* MgSnSe2 (magnesium tin selenide) (P4mm): rev-vdW-DF2 (remark: without LO-TO splitting) highest phonon wavenumber at q = 0 (without LO–TO splitting) 282 cm^-1
* zinc blende SnC: GW (G0W0 from PBEsol) calculated direct gap Eg,dir 1.281 eV
* TiMoCoAl (Pmmm): r²SCAN density of electronic states g(E) within roughly 0.2 eV on either side of the Fermi level 1.066 states/eV per atom, average Fermi velocity 3.063 10⁵ m/s
* LaYAl2O6 (lanthanum yttrium aluminum oxide) (R32): r²SCAN calculated band gap Eg 5.1 eV
* osbornite (TiN), at 10 GPa: PBEsol density of electronic states g(E) within roughly 0.2 eV on either side of the Fermi level 0.402 states/eV per atom, average Fermi velocity 7.332 10⁵ m/s
* zinc blende GaAs (F-43m): PBEsol (remark: without LO-TO splitting) highest phonon wavenumber at q = 0 (without LO–TO splitting) 263 cm^-1; vs experiment: highest zone-centre phonon 267.5 cm⁻¹ (zone-centre TO phonon)
* BiSbS3 (C2), (001)-plane biaxial strain: +1%: r2SCAN+D4 mean atomic volume 27 A^3/atom
* KLaSn2O6 (potassium lanthanum tin oxide) (Amm2), (010)-plane biaxial strain: +1%: PBE ΔE vs. the undeformed cell 1.864 meV/atom, mean in-plane stress (negative in compression) 2.413 GPa
* Mg2TiSiO6 (R3), +1% uniaxial strain along [0001]: PBE mean atomic volume 10 A^3/atom
* ordered Cd0.2Zn0.8Se (I-4m2), (001)-plane biaxial strain: -2.4%: LDA CBM effective mass 0.08 m₀
* ordered GaTe0.25Se0.25S0.5, nanosheet: r²SCAN (remark: doubtful) ionization energy 5.8 eV
* Mn3AlC (manganese aluminum carbide) (Pm-3m), antiferromagnetic order between adjacent (111) planes: PBEsol calculated density 6.333 g/cm^3, average nearest-neighbor distance 2.034 Å
* ErS (erbium sulfide) (F-43m): PBE density of electronic states g(E) within roughly 0.2 eV on either side of the Fermi level 3.744 states/eV per atom, average Fermi velocity 0.463 10⁵ m/s, spin polarization P close to the Fermi level -83.24 %, largest single-site spin moment (m_max) 2.323 μ_B
* MnFeCo3Pt3 (R-3m): PET-OMat-S (machine-learned potential) (remark: without LO-TO splitting) highest phonon wavenumber at q = 0 (without LO–TO splitting) 271 cm^-1
* LiLaCdP2 (lithium lanthanum cadmium phosphide) (Pmmm): AM05 formation energy -0.8 eV/atom
* Mo6SbS8 (R-3), (0001)-plane biaxial strain: +3%: GFN1-xTB (tight binding) calculated band gap Eg 0.0 eV
* Sr2BiTaO6 (strontium bismuth tantalum oxide) (Pmm2): r²SCAN hole effective mass mh* harmonically averaged over directions 1.158 m₀
* WSSe (P-6m2), (0001)-plane biaxial strain: +2.4%: r2SCAN+D3(BJ) calculated band gap Eg 0.0 eV; vs experiment: WSSe (P3m1): optical gap 1.89 eV (film, 1 layer, 4 K, reflectance contrast and photoluminescence)
* NaGaSe2 (sodium gallium selenide) (I4/mcm), lattice fixed to that of NaGaTe2: PBEsol average nearest-neighbor distance 2.707 Å, average Se-site bond length (2 nearest neighbors) 2.485 Å
* CaF2-type Al2Pt: MS2 mean atomic volume 17 A^3/atom; vs experiment: volume 17.20 Å³/atom (diffraction)
* ordered W0.25Mo0.75S0.25Se1.75, nanosheet, in-plane εxx = εyy = -2%: LAK hole effective mass mh* harmonically averaged over directions 0.586 m₀, ΔE vs. the undeformed cell 12.40 meV/atom, average in-plane stress (tensile positive) -3.108 N/m
* Ga3AlPBi3 (Cm): PBE average Bi-site bond length (4 nearest neighbors) 2.766 Å
* wurtzite ZnO, (0001)-plane biaxial strain: -0.8%: PBEsol (remark: without LO-TO splitting) highest phonon wavenumber at q = 0 (without LO–TO splitting) 539 cm^-1; vs experiment: ZnO (P63mc): highest zone-centre phonon 552 cm⁻¹ (the silent B1 mode, at 10 K, by inelastic neutron scattering, on a single crystal)
* ordered Hf0.5Zr0.5Sn2S6, nanosheet, +4% uniaxial strain along the shortest lattice vector: LAK ionization energy 7.3 eV
* ordered Ga1.5Al0.5O3 (Cm), (010)-plane biaxial strain: -1%: revPBE calculated direct gap Eg,dir 2.814 eV; vs experiment: Ga1.5Al0.5O3 (alloy, monoclinic beta, C2/m): band gap 5.15 eV (film, XPS energy loss onset)
* graphite (C) (P6_3/mmc), +1% equibiaxial strain in (0001), other strain components zero: r2SCAN+rVV10 ΔE vs. the undeformed cell 6.672 meV/atom, mean in-plane stress (negative in compression) 12.31 GPa
* ZrPtS4 (zirconium platinum sulfide) (P3m1): MACE-MPA-0+D3(BJ) (machine-learned potential) formation energy -1.0 eV/atom
* AgSeVO5 (Pbcm), -0.75% biaxial strain in the (100) plane: PBEsol hole effective mass mh* harmonically averaged over directions 2.776 m₀, ΔE vs. the undeformed cell 0.644 meV/atom, mean in-plane stress (negative in compression) -0.891 GPa
* MgAl2SnO6 (R32): MACE-MPA-0 (machine-learned potential) formation energy -2.5 eV/atom
* high-temperature clinoenstatite (MgSiO3) (C2/c), -3% biaxial strain in the (001) plane: PET-MAD-S 1.6 (machine-learned potential) mean atomic volume 10 A^3/atom; vs experiment: unstrained MgSiO3 (Pbca): volume 10.39 Å³/atom (diffraction)
* intermetallic Ba10InAl10Pb (Pmm2): MACE-MPA-0 (machine-learned potential) mean atomic volume 33 A^3/atom
* TaNb5As6 (tantalum niobium arsenide) (P-6m2): PET-OMAD-S (machine-learned potential) formation energy -0.7 eV/atom